DFT results

Calculations on a nanosheet of Mo2S3Te (Cm, No. 8) (1 layer) with HSE06@PBE (remark: doubtful) yield an electron affinity of 4.17 eV.
Calculations on a sheet of α-SnO (P4/nmm) (2 layers) with DFT (LDA) yield an electron affinity of 3.71 eV. Experiment gives SnO (P4/nmm) an electron affinity of 3.8 eV (printed film about 4 nm thick, UPS).
Calculations on a (100) slab of monoclinic Ga2O3 (11.9 Å film) with PW91 yield an electron affinity of 4.88 eV. Measurements on it find an electron affinity of 4 eV (single crystal, (100) face, photoemission spectroscopy).
With PBE+D3(BJ), we obtain for a sheet of SO6I2 (C2/c) (2 layers) an electron affinity of 5.30 eV.
Calculations on a nanosheet of GeSSe (P3m1, No. 156) (1 layer) with PBEsol+D3 (remark: doubtful) yield an electron affinity of 5.57 eV.
With DFT-PBEsol, we obtain for the (001) surface of rutile GeO2 (P42/mnm) (4.4 Å film) an electron affinity of 6.48 eV.
With HSE06+D3(BJ), we obtain for a (110) slab of InSb (9.2 Å film) an electron affinity of 3.55 eV. Experiment gives it an electron affinity of 4.59 eV (single crystal, (110) face, photoelectric threshold minus gap).
Calculations on a nanosheet of InSe (R3m, No. 160) (1 layer) with optB88-vdW yield an electron affinity of 4.71 eV. Measurements on InSe (layered, R3m) find an electron affinity of 4.45 eV (few layers).